DFT results

## Mg2ReN3 in C2/c
a learned potential, on a structure that the potential relaxed and DFT didn't results
MLIP-relaxed volume (no DFT relaxation): 9.65 Å^3/atom
E<sub>f</sub> (MLIP energy and geometry, not DFT-relaxed): -0.516 eV/atom
MLP-predicted formation energy with respect to competing phases for a structure relaxed by the MLP only, without DFT: 56 meV atom⁻¹

## orthorhombic WBaS<sub>4</sub> in Pnna
r2SCAN results
cell volume per atom: 30 Å^3/atom

## monoclinic Ti<sub>6</sub>Sr<sub>2</sub>O<sub>13</sub> in C2/m
r²SCAN+U results
cell volume per atom: 12 Å^3/atom
measured: volume = 12.38 Å³/atom (diffraction)

## tetragonal ordered CuIn<sub>0.5</sub>Al<sub>0.5</sub>Te<sub>2</sub> in I-4
r²SCAN+rVV10 results
shear modulus G: 24 GPa
Young's modulus E: 63 GPa

## orthorhombic FeLuO<sub>3</sub> in Pnma
r²SCAN+U results
cell volume per atom: 11 Å^3/atom
measured: volume = 10.94 Å³/atom (diffraction)

## orthorhombic ordered CdTe<sub>0.5</sub>S<sub>0.5</sub> in Pna2<sub>1</sub>
r2SCAN results
shear modulus G: 15 GPa
Young's modulus E: 42 GPa

## Li3Ga7Ge6N16 in P63
r2SCAN results
volumetric mass density: 5.43 g cm⁻³
energy relative to the most stable decomposition products: 7 meV atom⁻¹
E<sub>coh</sub> per atom: 4.42 eV/atom

## tetragonal Sn<sub>4</sub>CuNb<sub>5</sub> in P4/mmm
r²SCAN+rVV10 results
volumetric mass density: 8.47 g cm⁻³
energy relative to the most stable decomposition products: 290 meV atom⁻¹
E<sub>coh</sub> per atom: 5.10 eV/atom
N(E<sub>F</sub>): 0.75 per eV per atom

## rhombohedral SbB<sub>3</sub>O<sub>6</sub> in R32
HSE06 results
calculated band gap: 5.7 eV

## K3Ti8O8N4 in P-3m1, (0001) surface
r2SCAN results
vacuum work function: 2.4 eV

## cubic Pt<sub>24</sub>Mn<sub>7</sub>Th in Pm-3m
r²SCAN, harmonic results
lowest Γ-point optical phonon frequency (r2SCAN, negative if imaginary): 69 1/cm
ω<sub>max</sub>(Γ) (r2SCAN, no LO-TO splitting): 215 1/cm
ω<sub>min</sub> at cell-doubling q-points (r2SCAN, negative if imaginary): 42 1/cm
r2SCAN imaginary soft-mode frequency (most negative value, 0 if none): 0 1/cm
upper limit of the r2SCAN phonon spectrum: 216 1/cm
mode-averaged phonon frequency ω<sub>avg</sub> from the r2SCAN meta-GGA: 131 1/cm

## cubic IrSbP in P2<sub>1</sub>3
r²SCAN+rVV10 results
volumetric mass density: 10.39 g cm⁻³
energy relative to the most stable decomposition products: 218 meV atom⁻¹
E<sub>coh</sub> per atom: 5.04 eV/atom
N(E<sub>F</sub>): 0.49 per eV per atom

## CuMgTiNbO6 in R-3
r²SCAN+U results
magnetic moment per atom: 0.0 μB/atom

## Sr3ZrSi2O9 in P-3m1
HSE06 results
calculated band gap: 5.5 eV

## Hf4Zr7TaN12 in C2/m, (001) surface, sites: 2
RPA, on RPBE's structures results
RPA adsorption energy of CO: -0.47 eV

## BaMg(CO3)2 in R-3c
r2SCAN results
volumetric mass density: 3.84 g cm⁻³
energy relative to the most stable decomposition products: 1 meV atom⁻¹
E<sub>coh</sub> per atom: 5.91 eV/atom
measured: BaMg(CO3)2 (norsethite, R32): density = 3.838 g/cm³ (powder, X-ray density)

## rhombohedral Bi<sub>2</sub>Sr<sub>5</sub>Te<sub>2</sub> in R3
r²SCAN+rVV10 results
bulk modulus B: 32 GPa

## orthorhombic lithium bismuthate (LiBiO<sub>3</sub>) in Pccn
HSE06 results
cell volume per atom: 12 Å^3/atom

## trigonal Al<sub>7</sub>Ga<sub>2</sub>As<sub>9</sub> in P31m
r²SCAN+rVV10 results
shear modulus G: 45 GPa
Young's modulus E: 113 GPa

## cubic Nb<sub>24</sub>O<sub>25</sub> in Pm-3m
r2SCAN results
cell volume per atom: 12 Å^3/atom

## orthorhombic ordered YGe<sub>0.75</sub>Si<sub>0.25</sub>(001) surface in Pmm2
r2SCAN results
molecular N<sub>2</sub> adsorption energy (DFT, r2SCAN): -0.83 eV

## tetragonal NbO<sub>5</sub>As in P4/n
G₀W₀@r²SCAN results
one-shot GW band gap: 5.35 eV

## LaAl3O6 in C2/c
G₀W₀@r²SCAN results
one-shot GW band gap: 6.89 eV

## tetragonal ReLa<sub>2</sub>O<sub>5</sub> in I4/m
r²SCAN+rVV10 results
shear modulus G: 61 GPa
Young's modulus E: 162 GPa

## orthorhombic tantalum oxyphosphate (TaO(PO<sub>4</sub>)) in Pnma
evGW0 from r²SCAN results
minimum direct band gap (evGW0): 5.76 eV

## Li4Sr2CaSi2N6 in Cm
r2SCAN results
bulk modulus B: 74 GPa

## orthorhombic TaAcO<sub>4</sub> in Cmc2<sub>1</sub>
HSE06 results
formation energy: -3.4 eV/atom

## rhombohedral magnesium hafnate (MgHfO<sub>3</sub>) in R3c
HSE06 results
cell volume per atom: 11 Å^3/atom

## hexagonal AuCuBa in P6<sub>3</sub>/mmc
r²SCAN+rVV10 results
magnetic moment per atom: 0.0 μB/atom

## Y2Ir3Al9 in Cmcm, (001) surface
r2SCAN results
specific surface energy: 1.8 J/m²

## CaBe2Ge2-type Ir₂TbSi₂
r2SCAN results
volumetric mass density: 12.00 g cm⁻³
energy relative to the most stable decomposition products: 29 meV atom⁻¹
N(E<sub>F</sub>): 0.44 per eV per atom

## Y7Cu16WO32 in P1
r²SCAN+U results
volumetric mass density: 6.46 g cm⁻³
energy relative to the most stable decomposition products: 40 meV atom⁻¹